Simulation summary

Compound; Symmetry; Method; Result; experiment
Rh2VIn; I4/mmm; r2SCAN; total magnetic moment per atom 0.00 μB per atom; -
trigonal La6Co2Pt; P-31m, no. 162; r2SCAN+rVV10; "reflectance at 450 nm 55 %; reflectance at 550 nm 53 %; reflectance at 633 nm 54 %; reflectance at 650 nm 55 %"; -
HfPd9Sb2; P4/mmm; r2SCAN; "average Bader volume of Hf 12.4 Å3; average Bader volume of Pd 16.2 Å3; average Bader volume of Sb 17.5 Å3"; -
Cu(OH)Cl; P21/c; r2SCAN+rVV10; "bandgap pressure coefficient αP 9.2 meV/GPa; calculated band gap volume deformation potential -0.46 eV; calculated volume deformation potential of the minimum direct band gap -0.68 eV; logarithmic volume derivative of the magnetic moment 0.10; modulus of hydrostatic compression 50.3 GPa"; bulk modulus = 49.2 GPa (monoclinic Phase-I, powder, 300 K, high-pressure synchrotron XRD)